DFT results

Formula  Symmetry  Case  experiment  Functional  Remark  Result
orthorhombic RhSr2O2S2  Imm2  ε_biax = +2% in the (001) plane  -  DFT-PBE  -  density of states N(E) averaged over approximately E_F ± 0.2 eV 0.532 states/eV per atom; spin polarisation in the vicinity of the Fermi level -55.67 %; highest spin moment of any atom 0.450 Bohr magnetons; E(ε) − E(0) 7.002 meV/atom; average in-plane stress (σ_xx + σ_yy)/2 (tensile > 0) 2.848 GPa
tantalum carbosulfide (Ta2CS2)  -  two-dimensional structure  -  DFT-PBE  -  WF 5.34 eV
pilsenite (Bi4Te3)  R-3m  -  -  DFT (LDA)  -  enthalpy of formation -0.15 eV/atom
rhombohedral VTa4C5  R-3m  -  -  optB88-vdW  -  density of states N(E) averaged over approximately E_F ± 0.2 eV 0.400 states/eV per atom
FeCoAs2  Pmn21  -  -  DFT-r2SCAN  doubtful  density of states N(E) averaged over approximately E_F ± 0.2 eV 0.294 states/eV per atom
monoclinic W2Ta2Ge3Si5  Pm  -  -  PET-OMAD-S (machine-learned potential)  -  arithmetic mean of the Voigt and Reuss shear moduli 134.6 GPa; VRH Young's modulus 324.9 GPa; Hill-averaged Poisson ratio 0.207; speed of sound (longitudinal, polycrystalline) 5.910 km s⁻¹; speed of sound (shear waves, polycrystal) 3.591 km s⁻¹; Debye temperature (elastic) 485.2 K
monoclinic iron phosphate  P21/c  -  -  PBE+U  -  magnetic moment 0.00 μ_B/atom
MgCu2-type Al2Sr  Fd-3m  -  -  DFT-r2SCAN  -  softest optical mode frequency at q = 0 (negative if unstable) 133.7 cm^-1
ScAlO3  R3c  -3.6% uniaxial strain along [0001]  -  DFT-PBEsol  -  softest optical mode frequency at q = 0 (negative if unstable) 235.2 cm^-1; average electronic part of the relative permittivity 4.318; isotropically averaged refractive index n(λ → ∞) 2.078; signed birefringence (n_ε − n_ω) -0.086
rhombohedral AlFeBi2O6  R3  -  -  DFT-PBEsol  doubtful  conduction-band effective mass 5.39 mₑ
dolomite MgCaC2O6  R-3  ε_biax = -3.6% in the (0001) plane  unstrained MgCaC2O6 (R-3): highest zone-centre phonon 1441 cm⁻¹ (295 K, Raman)  DFT-PBEsol  without LO-TO splitting  top zone-centre optical mode 1466 cm^-1
GeSi3O8  C2/m  +2% biaxial strain in the (010) plane  -  DFT-r2SCAN  -  computed minimum direct band gap 4.596 eV
Pb2ZrTiO6  Amm2  -  -  SevenNet-l3i5 (machine-learned potential)  -  average volume per atom 14.5 Å3/atom
In2B4N3P3  Amm2  at 4 GPa  -  HSE06@PBE  doubtful: the step to a band edge, which was taken from another method's bands, may not hold here  computed minimum direct band gap 0.996 eV
LaAlTa2S8  Cm  -  -  HSE06@PBE  -  computed E_g 1.89 eV
orthorhombic perovskite potassium niobate  -  -  volume 12.94 Å³/atom (diffraction)  DFT (LDA)  -  average volume per atom 12.5 Å3/atom